Formula	Space group	Method	Remark	Computed band gap [eV]	lab value
AgTe3	P2_1/c, No. 14	r2SCAN	-	0.08	AgTe3 (phase not stated): band gap 0 eV (a metal, no gap)
Cs2SBr6	Fm-3m	r2SCAN+rVV10	-	1.63	-
Ba2AuO2Br	R-3m, No. 166	DD-r2SCANH with spin-orbit coupling	-	4.44	-
CsLiHg2Br6	C2/m, No. 12	DD-RSH-CAM with spin-orbit coupling	-	4.03	-
Gd2Co5B4	Fmmm, No. 69	r2SCAN	-	0.00	-
TiW2	I4/mmm, No. 139	r2SCAN	-	0.00	-
Ac3Cu3Sb4	I-43d, No. 220	HSE06	-	0.67	-
PbCO3	R3m, No. 160	HSE06	-	4.82	PbCO3 (Pnma): band gap 4.4 eV
MgSe2	Pnnm, No. 58	HSE06	-	2.02	-
Cs2CaSnPo4	I-42m, No. 121	r2SCAN+rVV10	-	1.20	-
hexagonal perovskite RbNiCl3	-	HSE06	-	4.43	-
Zr3O5Te	Pmmn, No. 59	HSE06	-	1.39	-
Rb2TlInH4	Amm2, No. 38	DD-RSH-CAM with spin-orbit coupling	-	1.36	-
Rh5Si3	Pbam, No. 55	r2SCAN	-	0.00	-
Mn2Mo3O8	R3m	r2SCAN+U	-	1.65	-
LiMo3NS5	Cm, No. 8	HSE06	-	1.28	-
Zn(OH)2	Cm, No. 8	r2SCAN+rVV10	-	3.18	-
PbMg2Cl6	P-31m, No. 162	r2SCAN+rVV10	-	4.17	-
TlLuYF7	Cmcm, No. 63	HSE06	-	6.57	-
RbLu2ScO5	R3m	HSE06	-	5.19	-
B6O	R-3m, No. 166	HSE06	-	2.82	-
tetragonal PbTiO3	P4mm, No. 99	r2SCAN+rVV10	-	2.04	-
Li2ZrTeO6	R3	DD-r2SCANH with spin-orbit coupling	-	6.06	band gap 4.06 eV
Na3Al(BO3)2	P-1, No. 2	HSE06	-	5.47	-
K3NbO4	I-43m, No. 217	PBE	-	4.24	-
KLaSiS4	P2_1, No. 4	HSE06	-	3.75	-
NaGaBr2F2	Cmcm, No. 63	HSE06	-	4.37	-
Sb6O13	C2, No. 5	HSE06	-	2.74	-
SrThBr6	P-31c	HSE06	-	5.46	-
Sb2O5	Cc, No. 9	r2SCAN	-	2.28	Sb2O5 (phase not stated): band gap 3.0 eV (anodic passive film on the metal)
Rb2NaAcCl6	Fm-3m	HSE06	-	6.05	-
LiSmS2	R-3m, No. 166	HSE06	4f levels left out	2.62	-